r²SCAN+rVV10 run on C₁₁H₉CuN₂O₆P (P1̄) finished: spin splitting between the valence band edges = 0.34 eV, CBM offset between the two spin channels = 0.25 eV
DFT (r2SCAN) run on Re₂MgSr₃N₆ (P3̄m1) finished: average Bader volume of Sr = 18.4 Å³, average Bader volume of Mg = 4.9 Å³, average Bader volume of Re = 22.0 Å³, average Bader volume of N = 17.3 Å³
r²SCAN shifted to the HSE06 gap run on Pd₅Ba₆O₁₅ (C2) finished: long-wavelength refractive index = 2.30, high-frequency dielectric constant ε_∞ = 5.30, real refractive index (589 nm) = 2.43, long-wavelength refractive-index anisotropy = 0.246, birefringence value (Δn) at λ = 589 nm = 0.302, Abbe number = 12
r²SCAN+U+rVV10 run on MnCuTlBr₆ (P312) finished: magnetic moment at the Tl site = -0.04 Bohr magnetons, magnetic moment at the Cu site = 0.23 Bohr magnetons, magnetic moment at the Mn site = 4.51 Bohr magnetons
DFT (r2SCAN) run on tungsten diphosphide (WP₂) (C2/m) finished: shear elastic modulus = 126 GPa, E = 312 GPa, lateral contraction ratio ν = 0.24, calculated density = 9.25 g cm⁻³, incompressibility K = 196 GPa, A^U = 0.54 [expt.: density 9.3 g/cm³ (α); WP2 (Cmc21): bulk modulus 234 GPa (equation-of-state fit to compression data)]
r²SCAN + spin-orbit coupling run on CuPt₆Mn (P4/mmm) finished: anisotropy constant K = -2.68 MJ/m³, E_MAE = -2.0 meV per magnetic atom
DFT (r2SCAN) run on SrScRuO6 (P312) finished: absorption cross section per unit volume of a small sphere in water from 400 to 700 nm = 26 μm²/μm³, absorption cross section per unit volume of a small sphere in water from 700 to 1350 nm = 2.6 μm²/μm³
DFT (r2SCAN) run on AlCo₂Gd₂ (Immm) finished: imaginary dielectric function ε_2 (interband only) at 3 eV = 12, imaginary dielectric function ε_2 (interband only) at 5 eV = 6.2
r²SCAN+rVV10 run on SnIn₂CaTe₄ (P2/m) finished: tellurium 5s occupation number per atom = 1.7, occupied Te 5s band center relative to the Fermi level = -11.37 eV, tellurium 5p occupation number per atom = 4.5, occupied Te 5p band center relative to the Fermi level = -2.82 eV
r²SCAN+U run on V₅CrO₁₂ (C2) finished: hole effective mass at 5° from [101̄] = 7.9 mₑ, b-axis hole effective mass = 15 mₑ, hole effective mass at 28 degrees from the direction perpendicular to the ab plane = 27 mₑ
r²SCAN+rVV10 run on ZrAuKTe₂Se (P2₁/m) finished: potassium 3p occupation number per atom = 6.0, K 3p-band center vs. VBM (occupied states) = -14.77 eV, gold 5d occupation number per atom = 9.7, Au 5d-band center vs. VBM (occupied states) = -4.91 eV, zirconium 4d occupation number per atom = 2.8, Zr 4d-band center vs. VBM (occupied states) = -3.42 eV
r²SCAN+rVV10 run on Na2CeCu2Te4 (C2/m) (remark: metallic, and in good metals electrons carry most of the heat) finished: Pugh's ratio B/G = 2.89, longitudinal wave speed c_L = 2.78 km s⁻¹, transverse acoustic velocity = 1.35 km s⁻¹, Debye-averaged speed of sound = 1.52 km s⁻¹, Debye temperature = 150 K, minimal lattice thermal conductivity (k_min) = 0.34 W/mK
DFT (r2SCAN) run on AlMnMg₁₄ (P6̄m2) finished: magnetic moment at the Mn site = 4.28 Bohr magnetons
r²SCAN+rVV10 run on CrNi₂Se₆ (C2/m) finished: minimum nickel–selenium bond distance d_min = 2.36 Å, minimum chromium–selenium bond distance d_min = 2.49 Å
r²SCAN + spin-orbit coupling run on NbTl₅S₄Cl₂ (Amm2) finished: r2SCAN+SOC band gap = 1.80 eV
r²SCAN+rVV10 run on Ta₄TiS₁₀ (R3m) finished: minimum titanium–sulfur bond distance d_min = 2.43 Å, minimum tantalum–sulfur bond distance d_min = 2.47 Å
DFT (r2SCAN) run on Ir₄MgBa₂Si₄ (Cmcm) finished: imaginary dielectric function ε_2 (interband only) at 0.5 eV = 57, imaginary dielectric function ε_2 (interband only) at 0.75 eV = 23, imaginary dielectric function ε_2 (interband only) at 1 eV = 11, imaginary dielectric function ε_2 (interband only) at 1.25 eV = 13, imaginary dielectric function ε_2 (interband only) at 1.5 eV = 13, imaginary dielectric function ε_2 (interband only) at 2 eV = 15
DFT (r2SCAN) run on Ba3SrY2Sb2O12 (R3), 121Sb Mössbauer spectrum finished: average isomer shift relative to InSb = 8.41 mm/s
r²SCAN+rVV10 run on VHfSe₄ (C2/m) finished: average Bader charge of Hf = 2.01 e, average Bader charge of V = 1.43 e, average Bader charge of Se = -0.86 e
DFT (r2SCAN) run on Hf₂CBi (P6₃/mmc) finished: average volume per atom = 18.1 Å³/atom
r²SCAN+rVV10 shifted to the HSE06 gap run on K3CeU2Se6 (C2/m) finished: refractive index n at 40° from [010] (λ = 589 nm) = 1.89, RI at 589 nm (vibration direction 40° from a) = 1.89, refractive index n for 589 nm light polarised normal to (001) = 2.27
DFT (r2SCAN) run on Ir2FeAl (Fm-3m) finished: magnitude of the spin contribution to the iridium magnetic moment in the presence of SOC = 0.56 Bohr magnetons, magnitude of the spin contribution to the iron magnetic moment in the presence of SOC = 3.41 Bohr magnetons, total spin moment M_spin with spin–orbit coupling (SOC) = 4.53 μB per formula unit
DFT (r2SCAN) run on Pt₅CaSi₂ (Immm) finished: absorption cross section per unit volume of a small sphere in water from 400 to 700 nm = 17 μm²/μm³, absorption cross section per unit volume of a small sphere in water from 700 to 1350 nm = 4.9 μm²/μm³
r²SCAN + spin-orbit coupling run on AgCs₆Cl₅ (C2/m) finished: spin-splitting energy ΔE (VB) = 0.00 meV, VB spin-splitting coefficient α = 0.00 eV Å, spin splitting Δ_CB = 0.00 meV, linear spin-splitting coefficient of the conduction band = 0.00 eV Å